First-principles data

monoclinic AsGe (C2/m, no. 12) by rev-vdW-DF2 => calculated VBM–CBM gap 0.17 eV; vs measured: band gap = 0.8 eV (monoclinic layered, single crystal, 77 K, scanning tunnelling spectroscopy)